{"compound": "TiNiSi4", "space_group": "R-3m", "system": "(11-20) surface, 7.3 Å film", "method": "DFT (LDA)", "density of states within about 0.2 eV of the Fermi energy [states/eV per atom]": 0.497}
{"compound": "(1 1 0) cubic AuIn2 surface", "space_group": "Fm-3m, cubic", "system": "film 9.2 angstroms in thickness", "method": "DFT (LDA)", "remark": "doubtful", "density of states within about 0.2 eV of the Fermi energy [states/eV per atom]": 0.383}
{"compound": "CsMn2P2", "space_group": "I4/mmm", "method": "DFT-PBE", "density of states within about 0.2 eV of the Fermi energy [states/eV per atom]": 0.649, "spin polarization around the Fermi energy [%]": -67.19, "maximum local spin moment [μB]": 1.845, "experiment": "ordered moment 2.94 μB (for Mn, at 3.5 K, by neutron diffraction, on a powder)"}
{"compound": "trigonal NbVN2", "space_group": "P3m1, trigonal", "method": "optB88-vdW", "density of states within about 0.2 eV of the Fermi energy [states/eV per atom]": 0.545, "mean Fermi speed [10⁵ m/s]": 2.695}
{"compound": "(11-20) trigonal RuWN2 surface", "space_group": "P3m1, trigonal", "system": "film 8.5 angstroms in thickness", "method": "DFT-PBE", "density of states within about 0.2 eV of the Fermi energy [states/eV per atom]": 0.519}
{"compound": "rhombohedral VGe2As", "space_group": "R3m, rhombohedral", "system": "two-dimensional (2D) nanosheet, 3L", "method": "rev-vdW-DF2", "density of states within about 0.2 eV of the Fermi energy [states/eV per atom]": 0.573}
{"compound": "(0 1 0) monoclinic Ti5Nb surface", "space_group": "Cm, monoclinic", "system": "film 7.1 angstroms in thickness", "method": "optB88-vdW", "density of states within about 0.2 eV of the Fermi energy [states/eV per atom]": 1.450}
{"compound": "(11-20) hexagonal IrAl3 surface", "space_group": "P63/mmc, hexagonal", "system": "film 6.4 angstroms in thickness", "method": "DFT-PBEsol", "density of states within about 0.2 eV of the Fermi energy [states/eV per atom]": 0.350}
{"compound": "(10-10) rhombohedral VMoC2 surface", "space_group": "R-3m, rhombohedral", "system": "film 3.5 angstroms in thickness", "method": "vdW-DF-cx", "density of states within about 0.2 eV of the Fermi energy [states/eV per atom]": 0.746}
{"compound": "(11-20) trigonal Ge3C surface", "space_group": "P3m1, trigonal", "system": "film 3.6 angstroms in thickness", "method": "DFT-PBE", "density of states within about 0.2 eV of the Fermi energy [states/eV per atom]": 0.171}
{"compound": "(1 1 0) orthorhombic PtPdSi2 surface", "space_group": "Pmc21, orthorhombic", "system": "film 9.2 angstroms in thickness", "method": "DFT-PBEsol", "density of states within about 0.2 eV of the Fermi energy [states/eV per atom]": 0.351}
{"compound": "monoclinic SbGaSe2Te", "space_group": "C2/m, monoclinic", "system": "two-dimensional (2D) nanosheet, 1-layer", "method": "vdW-DF-C09", "density of states within about 0.2 eV of the Fermi energy [states/eV per atom]": 0.306}